Computed values

Y2Ru3Co (space group R-3m) was studied in DFT-PBEsol, where its maximum site-projected spin moment equals 0.000 Bohr magnetons.
Within DFT-r2SCAN, gadolinium oxyselenide (10-11) (space group P-3m1) (12.0 Å thick) is found to have a maximum site-projected spin moment of 6.858 Bohr magnetons.
BFeNi (110) (space group Fmmm) (7.1 Å thick) was studied in DFT-PBEsol (remark: doubtful), where its maximum site-projected spin moment equals 2.594 Bohr magnetons.
N substituting for O (site 4 of 4) in Na2HPO4 (space group P21) (1 in 16) was studied in DFT-r2SCAN (remark: doubtful), where its maximum site-projected spin moment equals 0.559 Bohr magnetons.
Fe3Ni (010) (space group Cmmm) (3.9 Å thick) was studied in DFT-PBEsol, where its maximum site-projected spin moment equals 2.729 Bohr magnetons.
A neutral Ti vacancy in half-Heusler TiCoSb (space group F-43m) (24-atom cell) was studied in DFT-PBEsol, where its maximum site-projected spin moment equals 0.480 Bohr magnetons.
CSTl2V (11-20) (space group P-6m2) (6.8 Å thick) was studied in r²SCAN+rVV10 (remark: doubtful), where its maximum site-projected spin moment equals 1.194 Bohr magnetons.
A 2D sheet of brucite-type FeH2O2 (thickness 1 layer) was studied in LDA+U, where its maximum site-projected spin moment equals 3.606 Bohr magnetons.
Within PBE+U, AlMnO3 (space group P-1) is found to have a maximum site-projected spin moment of 3.789 Bohr magnetons.
AsMnNa (space group P4/nmm) was studied in DFT-PBE, where its maximum site-projected spin moment equals 3.432 Bohr magnetons. When AsMnNa (P4/nmm) is measured, the ordered moment is 4.01 μB (powder, for Mn, 14 K, neutron diffraction).
Within AM05, CaFeO6Si2 hedenbergite is found to have a maximum site-projected spin moment of 3.604 Bohr magnetons.
Within DFT-PBE, yttrium chromite (100) (space group Pnma) (8.4 Å thick) (remark: not the ground state) is found to have a maximum site-projected spin moment of 2.737 Bohr magnetons.
nickel orthotellurate (space group R3) was studied in DFT-r2SCAN (remark: not the ground state), where its maximum site-projected spin moment equals 1.647 Bohr magnetons. In experiments on it, the ordered moment is 2.03 μB (for Ni, neutron powder diffraction).
Within DFT (LDA), MnO (space group R-3m) is found to have a maximum site-projected spin moment of 4.592 Bohr magnetons. Experimentally, it has an ordered moment of 4.7 μB (NaCl type, rhombohedrally distorted, for Mn).
Within DFT-PBEsol, a vanadium atom occupying a Ti lattice site in As2Li5NTi (space group P4/mmm) (1 of 4 replaced) (remark: doubtful) is found to have a maximum site-projected spin moment of 0.699 Bohr magnetons.
Within DFT-PBEsol, 3R-silver chromite (remark: not the ground state) is found to have a maximum site-projected spin moment of 2.415 Bohr magnetons.
Within DFT-PBE, Se substituting for I (4-fold site) in BaI2 (space group P-62m) (8.33% Se) (remark: doubtful) is found to have a maximum site-projected spin moment of 0.265 Bohr magnetons.
AlO4V2 (space group I4_1/amd) was studied in DFT-PBEsol, where its maximum site-projected spin moment equals 1.954 Bohr magnetons.
A Zn atom occupying an In lattice site (Zn_In) (site 2 of 2) in AlIn2O6Sc (space group R3) (doped with 12.5% zinc) was studied in DFT-PBEsol, where its maximum site-projected spin moment equals 0.078 Bohr magnetons.
A N atom occupying an O lattice site (N_O) in zinc oxide (space group Imm2) (25% N-doped, under -4.5% (110) epitaxial strain) was studied in mBJ, where its maximum site-projected spin moment equals 0.492 Bohr magnetons.
A neutral Ta vacancy in Li2TaNbO6 (space group R3) (40-atom cell) was studied in DFT-PBE, where its maximum site-projected spin moment equals 0.821 Bohr magnetons.
olivine-type Mn2SiS4 (space group Pnma) was studied in DFT-PBEsol (remark: not the ground state), where its maximum site-projected spin moment equals 4.324 Bohr magnetons.
Ti substituting for Ta (site 2 of 2) in NaLiTa2O6 (space group R3) (1 in 8) was studied in DFT-PBE, where its maximum site-projected spin moment equals 0.134 Bohr magnetons.
GdScSi2 (010) (space group Amm2) (6.3 Å thick) was studied in DFT-PBE, where its maximum site-projected spin moment equals 7.061 Bohr magnetons.
Within DFT-PBEsol, a Ge atom occupying a B lattice site (Ge_B) (site 2 of 4) in AlB4InN6 (space group Cm) (1 of 12 replaced) is found to have a maximum site-projected spin moment of 0.054 Bohr magnetons.
KNiO9P3 (space group R3) was studied in PBE+U, where its maximum site-projected spin moment equals 1.772 Bohr magnetons.
Within DFT-PBE, HgMnO3 (space group Pm-3m) is found to have a maximum site-projected spin moment of 2.632 Bohr magnetons.
Within DFT-PBE, N substituting for O (site 4 of 4) in BaSrTi2O6 (space group Cm) (8.33% N) (remark: doubtful) is found to have a maximum site-projected spin moment of 0.499 Bohr magnetons.
A Fe atom occupying a Mo lattice site (Fe_Mo) in HfMo3WZr (space group R3m) (1 of 12 replaced) was studied in DFT-r2SCAN (remark: doubtful), where its maximum site-projected spin moment equals 2.200 Bohr magnetons.
Within DFT-PBEsol, a 2D sheet of iron phosphorus trisulfide is found to have a maximum site-projected spin moment of 2.657 Bohr magnetons.
A neutral K vacancy in CsKBrI (space group Pmm2) (under +1% of biaxial strain in the (100) plane (on the ordered crystal's own axes), 32-atom cell) was studied in DFT-r2SCAN, where its maximum site-projected spin moment equals 0.083 Bohr magnetons.
A 2D sheet of Br3Cl2Cr2I was studied in RPBE+U, where its maximum site-projected spin moment equals 3.271 Bohr magnetons.